DFT results

GGA-PBE predicts that SnTl2Cr5 [F222] has a maximum spin magnetic moment on a single atom of 3.250 μB.
r²SCAN predicts that CrMn4SbO8 [C2] has a maximum spin magnetic moment on a single atom of 4.500 μB.
PBE+U gives NaFeCrF6 [P1] a maximum spin magnetic moment on a single atom of 3.790 μB.
In the lab, unstrained Cr2MnS4 (Fd-3m) shows an ordered moment of 4.7 μB (powder, for Mn, 4.2 K, neutron diffraction). PW91+U gives Cr2MnS4 [C2/m] (+2.4% strain along [010], no Poisson relaxation) a maximum spin magnetic moment on a single atom of 4.371 μB.
GGA-PBE gives a sheet of CoCl2 (-1.5% uniaxial strain along the shortest lattice vector) a maximum spin magnetic moment on a single atom of 2.506 μB.
GGA-PBE predicts that a sheet of CrVCl6 (uniaxial strain εyy = +1%, y in-plane and ⊥ shortest lattice vector) has a maximum spin magnetic moment on a single atom of 2.714 μB.
PBE+U gives Co3Mg3B4O12 [R3] a maximum spin magnetic moment on a single atom of 2.720 μB.
GGA-PBE gives LuFe9Ge2 [I41/amd] a maximum spin magnetic moment on a single atom of 2.260 μB.
GGA-PBE predicts that BiLa2FeO6 [R-3] (uniaxial [1-100] strain of +0.8%) has a maximum spin magnetic moment on a single atom of 4.122 μB.
DFT-LDA predicts that V2SSe2 [P-3m1] (at a pressure of 2 GPa) has a maximum spin magnetic moment on a single atom of 0.497 μB.
In the lab, unstrained NiO (rhombohedral, R-3m) shows an ordered moment of 2 μB (for Ni, neutron diffraction). GGA-PBEsol predicts that NiO [R-3m] (under biaxial strain of +2.4% in the (11-20) plane) has a maximum spin magnetic moment on a single atom of 1.274 μB, a strain energy of 8.889 meV atom⁻¹ and a mean in-plane stress (negative in compression) of 6.847 GPa.
r²SCAN gives TiVCuO4 [C2/m] a maximum spin magnetic moment on a single atom of 1.860 μB.
r²SCAN predicts that K3NiO3 [C2/m] has a maximum spin magnetic moment on a single atom of 1.820 μB.
HSE predicts that AlFeBi2O6 [R3] has a maximum spin magnetic moment on a single atom of 4.195 μB.
GGA-PBE gives Sn4FeLi [I4/mcm] a maximum spin magnetic moment on a single atom of 1.380 μB.
PBE+U gives FeMn9V2O16 [C2/m] a maximum spin magnetic moment on a single atom of 4.590 μB.
r²SCAN gives TiFe4GeO8 [I-4m2] a maximum spin magnetic moment on a single atom of 3.620 μB.
PBE+U gives colquiriite-type NiCaLiF6 a maximum spin magnetic moment on a single atom of 2.340 μB.
GGA-PBE gives Y2Fe3GeSi [Pmma] a maximum spin magnetic moment on a single atom of 2.170 μB.
GGA-PBE predicts that MnFe2Al [I4/mmm] has a maximum spin magnetic moment on a single atom of 2.110 μB.
GGA-PBEsol gives Al2FeLa3O9 [P4/mmm] ((110) biaxial strain, ε∥ = +2%, ε⊥ = 0) (remark: doubtful) a maximum spin magnetic moment on a single atom of 2.109 μB.
PBE+U gives Ir2FeSr7O12 [R32] a maximum spin magnetic moment on a single atom of 4.170 μB.
DFT-LDA predicts that a sheet of CrPS4 has a maximum spin magnetic moment on a single atom of 2.602 μB.
When NiNaO2 (monoclinic Jahn-Teller distorted layered structure, C2/m) is measured, the ordered moment is 1 μB (powder, for Ni, neutron diffraction). r²SCAN gives NiNaO2 [P-1] a maximum spin magnetic moment on a single atom of 0.826 μB.